tetragonal Ba2AgLiTe2F2 [P-4m2, tetragonal] | PET-MAD-S 1.6 (machine-learned potential) | G_VRH 22.40 GPa | Young's modulus (Voigt–Reuss–Hill average) 56.88 GPa | C11 82.48 GPa | C12 17.76 GPa | C13 31.09 GPa | C33 50.11 GPa
Pd6NiAu [P4/mmm], spins alternating (110) planes | r2SCAN | electronic density of states near the Fermi level (within about 0.4 eV) 1.295 states/eV per atom | largest single-site spin moment (m_max) 1.077 Bohr magnetons | E − E(FM start) 103.4 meV per Ni atom
Cu3Au-type Ir3Hf | TM | volume per atom 15.1 A^3/atom [experiment: volume 15.23 Å³/atom (diffraction)]
hexagonal Nb2Mg4Se9 [P63/m, hexagonal] | r²SCANh | calculated minimum direct band gap 1.931 eV
orthorhombic C2Cl4N3P [Cmcm, orthorhombic], biaxially strained by +0.75% in the (010) plane | HSE06+D3 | largest C–ligand distance in the first coordination shell 1.332 Å | strain along the (010) plane normal -0.499 %
rhombohedral Al3Cu3Ru [R3m, rhombohedral] | PET-MAD-S 1.6 (machine-learned potential) | G_VRH 57.90 GPa | Young's modulus (Voigt–Reuss–Hill average) 150.1 GPa | C11 189.5 GPa | C12 86.53 GPa | C13 79.52 GPa | C33 238.3 GPa
monoclinic AlInBSb3 [Cm, monoclinic], Cm-ordered, unlike-pair fraction 57% | PET-OMat-S (machine-learned potential) | formation energy from the elements 0.16 eV per atom
monoclinic PtZrS4 [P2/m, monoclinic] | rSCAN | harmonic mean of the directional hole effective masses 0.641 m₀
Ga5N2P2As [Imm2] | PBEsol | G_VRH 60.01 GPa | Young's modulus (Voigt–Reuss–Hill average) 151.8 GPa | VRH Poisson's ratio 0.265 | Vickers hardness predicted by an empirical model 9.062 GPa | polycrystalline longitudinal elastic wave velocity vl 6.036 km s⁻¹
kyanite (Al2SiO5) [P-1] | PBE0@PBE | calculated minimum direct band gap 8.592 eV [experiment: band gap 9.4 eV (kyanite, 300 K, normal-incidence specular reflectance)]
monoclinic Mo2Y5S12 [C2/m, monoclinic] | r2SCAN | crystallographic density Dx 3.919 g/cm³ | average distance from each atom to its closest neighbor 2.549 Å | lattice constant a 14.86 Å | cell parameter along the b axis 6.902 Å | unit-cell parameter c 8.855 Å | conventional-cell β 107.7 deg
hexagonal HfIn2CdO6 [P-6m2, hexagonal] | mBEEF | volume per atom 14.1 A^3/atom
NiAs-type BaO [P63/mmc], -1.6% biaxial strain in the (11-20) plane | HSE06 | strain along the (11-20) plane normal 1.484 %
monoclinic ZnMnF4 [C2/c, monoclinic] | PET-OMat-S (machine-learned potential) | lowest ω_opt(Γ) (< 0 if imaginary) -46.81 1/cm
URhSb [F-43m] | MACE-MPA-0 (machine-learned potential) | G_VRH 47.23 GPa | Young's modulus (Voigt–Reuss–Hill average) 126.4 GPa | C11 197.2 GPa | C12 96.75 GPa | C44 45.34 GPa | VRH Poisson's ratio 0.338
monoclinic silver tetrachloroaurate [C2/m, monoclinic], uniaxially strained by +3% along [001] | HSE06+D3 | volume per atom 28.2 A^3/atom [experiment: unstrained AgAuCl4 (C2/c): volume 24.88 Å³/atom (diffraction)]